Calculated properties

Q: What does an estimate of Ce³⁺'s light (r2SCAN+U ΔSCF and a learned potential's force constants) give for SrLu2O4 (Pnma)?
A: The estimated ΔE_Stokes(Ce³⁺) is 0.31 eV and the predicted full width at half maximum of each of the two Ce³⁺ emission sub-bands at 300 K is 233 meV.

Task: estimate the an estimate of Ce³⁺'s light (r2SCAN+U ΔSCF and a learned potential's force constants) result for La2Si3O9 (P63/m, hexagonal).
Answer: estimated ΔE_Stokes(Ce³⁺) 0.60 eV and predicted full width at half maximum of each of the two Ce³⁺ emission sub-bands at 300 K 334 meV

Task: estimate the an estimate of Ce³⁺'s light (r2SCAN+U ΔSCF and a learned potential's force constants) result for LuYO2(O2) (Cm, monoclinic).
Answer: estimated ΔE_Stokes(Ce³⁺) 0.43 eV and predicted full width at half maximum of each of the two Ce³⁺ emission sub-bands at 300 K 304 meV

Q: What does an estimate of Ce³⁺'s light (PBEsol ΔSCF and a learned potential's force constants) give for GdHO (F-43m)?
A: The estimated ΔE_Stokes(Ce³⁺) is 0.24 eV and the predicted full width at half maximum of each of the two Ce³⁺ emission sub-bands at 300 K is 265 meV.

Task: estimate the an estimate of Ce³⁺'s light (r2SCAN+U ΔSCF and a learned potential's force constants) result for BaZnGeS4 (I222, orthorhombic).
Answer: estimated ΔE_Stokes(Ce³⁺) 0.14 eV and predicted full width at half maximum of each of the two Ce³⁺ emission sub-bands at 300 K 147 meV

Q: What does an estimate of Ce³⁺'s light (PBEsol ΔSCF and a learned potential's force constants) give for La3AcO4Cl4 (Pmm2)?
A: The estimated ΔE_Stokes(Ce³⁺) is 0.51 eV and the predicted full width at half maximum of each of the two Ce³⁺ emission sub-bands at 300 K is 283 meV.

Q: What does an estimate of Ce³⁺'s light (r2SCAN+U ΔSCF and a learned potential's force constants) give for zircon-type LuPO4 (I41/amd, tetragonal)?
A: The estimated ΔE_Stokes(Ce³⁺) is 0.09 eV and the predicted full width at half maximum of each of the two Ce³⁺ emission sub-bands at 300 K is 134 meV.

Q: What does an estimate of Ce³⁺'s light (PBEsol ΔSCF and a learned potential's force constants) give for strontium aluminum oxide (Sr3Al2O6) (R-3, rhombohedral)?
A: The estimated ΔE_Stokes(Ce³⁺) is 0.33 eV and the predicted full width at half maximum of each of the two Ce³⁺ emission sub-bands at 300 K is 242 meV.

Q: What does an estimate of Ce³⁺'s light (r2SCAN+U ΔSCF and a learned potential's force constants) give for sodium gadolinium oxide (NaGdO2) (I41/amd, tetragonal)?
A: The estimated ΔE_Stokes(Ce³⁺) is 0.38 eV and the predicted full width at half maximum of each of the two Ce³⁺ emission sub-bands at 300 K is 262 meV.

Task: estimate the an estimate of Ce³⁺'s light (r2SCAN+U ΔSCF and a learned potential's force constants) result for Rb2NaYCl6 (Fm-3m).
Answer: estimated ΔE_Stokes(Ce³⁺) 0.13 eV and predicted full width at half maximum of each of the two Ce³⁺ emission sub-bands at 300 K 140 meV

Q: What does an estimate of Ce³⁺'s light (r2SCAN+U ΔSCF and a learned potential's force constants) give for calcite (CaCO3)?
A: The estimated ΔE_Stokes(Ce³⁺) is 0.25 eV and the predicted full width at half maximum of each of the two Ce³⁺ emission sub-bands at 300 K is 204 meV.

Task: estimate the an estimate of Ce³⁺'s light (PBEsol ΔSCF and a learned potential's force constants) result for calcite LuBO3 (R-3c).
Answer: estimated ΔE_Stokes(Ce³⁺) 0.13 eV and predicted full width at half maximum of each of the two Ce³⁺ emission sub-bands at 300 K 159 meV

Q: What does an estimate of Ce³⁺'s light (r2SCAN+U ΔSCF and a learned potential's force constants) give for La2SiO4Se (Pbcm)?
A: The estimated ΔE_Stokes(Ce³⁺) is 0.13 eV and the predicted full width at half maximum of each of the two Ce³⁺ emission sub-bands at 300 K is 141 meV.

Task: estimate the an estimate of Ce³⁺'s light (r2SCAN+U ΔSCF and a learned potential's force constants) result for Sr3AlHO4 (I4/mcm, tetragonal).
Answer: estimated ΔE_Stokes(Ce³⁺) 0.16 eV and predicted full width at half maximum of each of the two Ce³⁺ emission sub-bands at 300 K 184 meV

Q: What does an estimate of Ce³⁺'s light (r2SCAN+U ΔSCF and a learned potential's force constants) give for lanthanum aluminum sulfide (La9Al5S21) (P63, hexagonal)?
A: The estimated ΔE_Stokes(Ce³⁺) is 0.29 eV and the predicted full width at half maximum of each of the two Ce³⁺ emission sub-bands at 300 K is 210 meV.

Task: estimate the an estimate of Ce³⁺'s light (PBEsol ΔSCF and a learned potential's force constants) result for BaMg2Ga2N4 (Cm).
Answer: estimated ΔE_Stokes(Ce³⁺) 0.11 eV and predicted full width at half maximum of each of the two Ce³⁺ emission sub-bands at 300 K 140 meV